First-principles data

* Ga₂AlPAs₂ in P3m1, No. 156: SCAN cell volume per atom 21.9 Å^3/atom
* cubic CsPbF₃: r2SCAN meta-GGA cell volume per atom 22.6 Å^3/atom [expt.: volume 22.12 Å³/atom (diffraction)]
* YAlBN₃ in P3m1, No. 156: DFT-LDA cell volume per atom 10.8 Å^3/atom
* CuMg₄As₃ in P6̄m2, No. 187: DFT (PBEsol) cell volume per atom 21.0 Å^3/atom
* cubic diamond (C), pressurized to 1.5 GPa: r2SCAN+rVV10 cell volume per atom 5.6 Å^3/atom [expt.: C (Fd-3m) at ambient pressure: volume 5.67 Å³/atom (293 K, diffraction)]
* YAl2BN4 in Cm, at 6 GPa: DFT (PBEsol) cell volume per atom 9.4 Å^3/atom
* Na₂CrFeF₆ in C2/m, No. 12: DFT (PBE) cell volume per atom 12.5 Å^3/atom
* Nb in Fm3̄m, No. 225: SevenNet-0 (machine-learned potential) cell volume per atom 18.9 Å^3/atom [expt.: Nb (Im-3m): volume 18.07 Å³/atom (diffraction)]
* FeB-type HfSi, under uniaxial strain of -0.5% in the [100] direction: DFT (PBE) cell volume per atom 17.1 Å^3/atom [expt.: unstrained HfSi (Pnma): volume 16.97 Å³/atom (diffraction)]
* ordered Zr₀.₂₅Ti₀.₇₅S₂ in C222, No. 21, under biaxial strain of -1.5% in the (001) plane: MACE-MPA-0 (machine-learned potential) cell volume per atom 20.7 Å^3/atom
* 1T-HfS2 in P-3m1: PBE+D3(BJ) cell volume per atom 21.6 Å^3/atom
* Ti₅NbN₆ in C2/m, No. 12, under biaxial strain of +1.5% in the (001) plane: DFT (PBEsol) cell volume per atom 9.7 Å^3/atom
* CuAu-ordered In₀.₅Ga₀.₅P, under biaxial strain of +1.5% in the (001) plane: GFN1-xTB (tight binding) cell volume per atom 24.4 Å^3/atom
* pyrochlore Lu2Ti2O7 in Fd-3m: DFT (PBEsol) cell volume per atom 11.1 Å^3/atom
* rock-salt ZnO: r2SCAN meta-GGA cell volume per atom 9.8 Å^3/atom [expt.: ZnO (P63mc): volume 11.90 Å³/atom (293 K, diffraction)]
* CdZnTe2 in P3m1: PET-OMat-S (machine-learned potential) cell volume per atom 32.9 Å^3/atom
* Ta₂Nb₂CN₃ in I4/mmm, No. 139, pressurized to 7.5 GPa: DFT (PBEsol) cell volume per atom 10.4 Å^3/atom
* LaNi₂Ge₂ in I4/mmm, No. 139, under uniaxial strain of +0.5% in the [001] direction: DFT (PBEsol) cell volume per atom 16.9 Å^3/atom
* ordered Hf₀.₂₅Ti₀.₇₅Si₀.₅Ge₀.₅ in Pm, No. 6: DFT (PBE) cell volume per atom 16.2 Å^3/atom
* ordered Mg₀.₅Cd₀.₅WO₃ in Pmn2₁, No. 31, under biaxial strain of -1.2% in the (010) plane: PET-OMAD-S (machine-learned potential) cell volume per atom 10.7 Å^3/atom
* WSnTe₄ in P3m1, No. 156: DFT-LDA cell volume per atom 26.7 Å^3/atom
* AsNbO4 in P-4m2: DFT (PBEsol) cell volume per atom 10.8 Å^3/atom
* ordered Mg₀.₅Cd₀.₅ZnSiO₄ in C2, No. 5, under biaxial strain of -0.5% in the (010) plane: r2SCAN meta-GGA cell volume per atom 12.0 Å^3/atom
* Mo6Mn4Ru5 in P42/mnm: DFT (PBE) cell volume per atom 14.5 Å^3/atom